* Sr₂FeO₄ (space group Cmce): r2SCAN+U formation energy with respect to competing phases -24 meV per atom
* Mn₂FeGe (space group Cmcm): r²SCAN magnetization M 2.13 Bohr magnetons per atom
* SnHPO3 (space group Cc): r2SCAN+rVV10 mass density 3.94 g/cm³, formation energy with respect to competing phases 5 meV per atom, atomization energy per atom 4.65 eV/atom
* NbIn₉ (space group P4/nmm): r²SCAN mass density 7.47 g/cm³, atomization energy per atom 2.76 eV/atom, total DOS at the Fermi energy 0.50 per eV per atom
* LiMo₂O₄ (space group P1̄): r2SCAN+rVV10 calculated Eg^dir 0.49 eV
* RuReCl₆ (space group P3̄1m): r2SCAN+rVV10 min(E_non-FM) − EFM -112.7 meV per magnetic atom
* niobium(IV) telluride (space group R3̄m): r2SCAN+rVV10 mass density 6.99 g/cm³, formation energy with respect to competing phases 38 meV per atom, atomization energy per atom 4.44 eV/atom, total DOS at the Fermi energy 0.70 per eV per atom; vs measured: NbTe2 (C2/m): density = 7.6 g/cm³
* lanarkite (dilead oxide sulfate): PBE mean atomic volume 16.6 Å³ per atom; vs measured: volume = 15.39 Å³/atom (diffraction)
* CsFeNbO₄ (space group I4̄): r2SCAN+rVV10 mass density 3.95 g/cm³, atomization energy per atom 5.67 eV/atom
* AgTcF₇ (space group C2/c): r2SCAN+rVV10 mass density 3.97 g/cm³, formation energy with respect to competing phases 23 meV per atom, atomization energy per atom 3.75 eV/atom
* CaY₂H₆ (space group I4/mmm): r²SCAN ΔHf -0.74 eV/atom
* ScZrSi2 (space group Pmmn): r²SCAN ΔHf -0.91 eV/atom